Calculated properties

Formula & Symmetry & Case & Theory & Remark & Result & experiment \\
\hline
beta-TaNO & - & P replacing O, 1/8 substitution & PBE0@PBE & - & calculated largest eigenvalue gap in the neighborhood of the Fermi level 1.782 eV; calculated E$_{LUMO}$ − E$_{HOMO}$ 1.782 eV; cell spin magnetic moment 1 μB; largest on-site spin moment 0.218 μB & undoped TaNO (P21/c): band gap 2.25 eV (powder, optical) \\
CoNiIn$_{2}$ & No. 123 & Al replacing Ni, Al doping level: 12.5% & LDA & - & electronic DOS in a window of about ±0.4 eV centered on the Fermi energy 0.624 states/eV per atom; spin polarisation in the vicinity of the Fermi level -10.98 %; largest on-site spin moment 0.495 μB & - \\
ScLaBiFeO6 & R3 & - & r2SCAN+rVV10 & not the ground state & enthalpy of formation -2.69 eV/atom & - \\
Ag$_{2}$Mg$_{4}$Ga$_{2}$Se$_{7}$S & No. 6 & - & HSE06@PBE & - & calculated bandgap energy 2.60 eV & - \\
PdCu$_{2}$O$_{4}$ & No. 15 & neutral O monovacancy (site 1 of 2), 28-atom cell, μ$_{i}$ = μ$_{i}$(pure element) & PBEsol & - & defect formation enthalpy ΔH$_{f}$ 1.93 eV & - \\
silver indium telluride (AgInTe$_{2}$) & No. 115 & - & PBEsol & - & Voigt–Reuss–Hill shear modulus 13.64 GPa; isotropic Young's modulus in the Voigt–Reuss–Hill (VRH) scheme 37.14 GPa; second-order elastic constant C$_{11}$ 65.15 GPa; second-order elastic constant C$_{12}$ 29.71 GPa; second-order elastic constant C$_{13}$ 39.04 GPa; second-order elastic constant C$_{33}$ 56.16 GPa & - \\
Sc$_{3}$InAlN$_{5}$ & No. 44 & (010) slab, film thickness 6.7 Å & PET-OMat-S (machine-learned potential) & - & surface formation energy 0.93 J m⁻² & - \\
In$_{3}$AlO$_{6}$ & No. 146 & neutral In monovacancy (site 2 of 3), 40-atom cell, μ$_{i}$ = μ$_{i}$(pure element) & PET-OMat-S (machine-learned potential) & - & defect formation enthalpy ΔH$_{f}$ 7.29 eV & - \\
WMoTe$_{4}$ & No. 187 & - & rVV10 & - & lattice constant a 3.598 Å; unit cell dimension c 14.24 Å; calculated density 8.220 g/cm3; average nearest-neighbor distance 2.767 Å; average nearest-neighbor distance around Te (CN = 3) 2.767 Å & - \\
CdHg$_{2}$Te$_{3}$ & No. 44 & (010) slab, film thickness 20.7 Å & PBEsol & - & surface formation energy 0.19 J m⁻² & - \\
BaCdSbF & P4/nmm & (100) surface, 9.1 Å film & r2SCAN & - & electron affinity 2.15 eV & - \\
C16 Zr2Ni & I4/mcm & (101) surface, 10.2 Å film & r2SCAN & - & work function φ 3.54 eV & - \\
VO2 & - & (100) film, about 11 Å thick & r2SCAN & - & electronic DOS in a window of about ±0.2 eV centered on the Fermi energy 0.328 states/eV per atom; spin polarisation in the vicinity of the Fermi level 100 %; largest on-site spin moment 1.061 μB & - \\
MgSnO$_{2}$ & No. 11 & (010) slab, film thickness 3.5 Å & r2SCAN & - & electron affinity 2.74 eV & - \\
Cd$_{3}$Se$_{2}$S & No. 44 & (100) slab, film thickness 8.6 Å & PBE & - & ionisation energy 5.81 eV & - \\
Y2Sc3N5 & Immm & (010) surface, 7.0 Å film & PBE & - & electron affinity 3.13 eV & - \\
In$_{4}$PAs$_{3}$ & No. 8 & - & PBEsol+D3 & doubtful: it includes the strain energy of another functional's geometry & enthalpy of formation -0.20 eV/atom & - \\
ZrCo$_{6}$Ge$_{6}$ & No. 191 & (10$\bar{1}$1) slab, film thickness 7.6 Å & PBE & - & electronic DOS in a window of about ±0.2 eV centered on the Fermi energy 0.805 states/eV per atom & - \\
TiNiSi$_{2}$ & No. 123 & Pd replacing Ni, Pd doping level: 25% & PBEsol & - & electronic DOS in a window of about ±0.4 eV centered on the Fermi energy 0.482 states/eV per atom & - \\
AgTeSe$_{2}$ & No. 139 & - & PBEsol & - & mean atomic volume 23.3 Å³/atom & - \\
GeSc$_{2}$Te$_{4}$ & - & I replacing Te (6-fold site) in a sheet, 1/16 substitution & PBEsol & - & work function φ 4.58 eV & - \\
SrMgSe2 & R-3m & Ag substituting for Sr, under -1.5% of biaxial strain in the (0001) plane ({111} on the underlying cubic axes), 1 in 7 & PBE+D3 & doubtful & cell spin magnetic moment 0.004 μB; largest on-site spin moment 0.000 μB & - \\
molybdenum sulfide selenide (MoSeS) & No. 164 & neutral antisite S on the Mo sublattice (next to 6 Se), 36-atom cell, μ$_{i}$ = μ$_{i}$(pure element) & rev-vdW-DF2 & - & defect formation enthalpy ΔH$_{f}$ 5.36 eV & - \\
Sc$_{2}$InAl$_{2}$N$_{5}$ & No. 160 & - & PET-OMat-S (machine-learned potential) & - & Voigt–Reuss–Hill shear modulus 122.3 GPa; isotropic Young's modulus in the Voigt–Reuss–Hill (VRH) scheme 305.2 GPa; second-order elastic constant C$_{11}$ 388.3 GPa; second-order elastic constant C$_{12}$ 128.3 GPa; second-order elastic constant C$_{13}$ 85.47 GPa; second-order elastic constant C$_{33}$ 440.2 GPa & - \\
Ni$_{4}$InSb & No. 187 & (11$\bar{2}$0) slab, film thickness 4.3 Å & LDA & - & electronic DOS in a window of about ±0.2 eV centered on the Fermi energy 1.153 states/eV per atom & - \\
molybdenum mononitride (MoN) & No. 156 & neutral O interstitial, 36-atom cell, Mo-rich growth conditions & LDA & doubtful: it includes the strain energy of another functional's geometry & defect formation enthalpy ΔH$_{f}$ 3.26 eV & - \\
maldonite (Au$_{2}$Bi) & - & Ga replacing Bi, 1/8 substitution & PBE & - & lattice constant a 8.056 Å; average of the 16 shortest interatomic distances from the doping site 3.355 Å; atomic volume change ΔΩ/Ω$_{0}$ -0.943 % & - \\
niobium diarsenide (NbAs$_{2}$) & No. 12 & (010) slab, film thickness 6.8 Å & MACE-MPA-0 (machine-learned potential) & - & surface formation energy 1.55 J m⁻² & - \\
Pd$_{2}$Cd$_{3}$HgAl$_{2}$ & No. 6 & - & MACE-MPA-0 (machine-learned potential) & - & bulk elastic modulus 55 GPa & - \\
Lu$_{2}$TaNbO$_{8}$ & No. 3 & N replacing O (site 1 of 4), 1/16 substitution & HSE06 & - & calculated E$_{LUMO}$ − E$_{HOMO}$ 2.321 eV; cell spin magnetic moment 1 μB; largest on-site spin moment 0.552 μB & - \\
MgAl2H8 & - & sheet & PBE & - & electron affinity 3.08 eV & - \\
Fe3Al & Fm-3m & (110) surface, 6.1 Å film & PBE & - & magnetic moment per atom 1.73 Bohr magnetons per atom & - \\